DFT results

| crystal | symmetry | system | method | remark | result | experiment |
|---|---|---|---|---|---|---|
| Ag2GeS3 | P2_1/c, monoclinic | - | HSE06 | - | calculated band gap Eg 2.14 eV | Ag2GeS3 (Cmc21): band gap = 1.98 eV (optical absorption edge) |
| FeSc6As2 | P-62m, hexagonal | (10-10)-oriented surface | r²SCAN+rVV10 | - | surface energy 1.18 J m-2 | - |
| TiHf2O6 | Pbcn, orthorhombic | - | HSE06 | - | calculated smallest direct band-gap energy Eg,dir 5.14 eV | - |
| ZnNi4Zr | F-43m, cubic | - | r²SCAN, for the best-conducting or the mean polarisation | above a zero of ε1 at 0.30 eV that is too damped to count | energy ħω_pl of the lowest plasma resonance (highest-conductivity or mean polarisation) 14.90 eV | - |
| Ga3Zn2Nd2 | Cmcm, orthorhombic | - | isotropic Eliashberg theory in r²SCAN | - | r2SCAN-based critical temperature within the isotropic Migdal–Eliashberg formalism 0.1 K | - |
| Ga3Zr | I4/mmm, tetragonal | - | r²SCAN | - | G 83 GPa; elastic modulus (E) 198 GPa | - |
| orthorhombic MgSiN2 | Pna21 | - | strained cells' levels (r²SCAN, without spin-orbit coupling) | - | hole deformation potential Ξh 3.5 eV | - |
| Ga2Sr2O5 | Pbca, orthorhombic | - | r²SCANh | - | εs 10.8 | - |
| Rh2HfSi | Cmcm | - | r²SCAN | - | net spin moment 0.00 Bohr magnetons per atom | - |
| rhombohedral barium titanate | R3m, rhombohedral | (21-31)-oriented surface | r²SCAN | - | surface energy 1.21 J m-2 | - |
| La2NiOsO6 | R-3 | - | r²SCAN | - | heat of formation -2.45 eV/atom | - |
| In2AgMg | P4/mmm, tetragonal | - | r²SCAN | - | D_calc 7.03 g/cm^3; energy above the convex hull of competing phases 49 meV/atom; cohesive energy of the solid 2.42 eV/atom; electronic density of states at the Fermi level N(EF) 0.34 per eV per atom | - |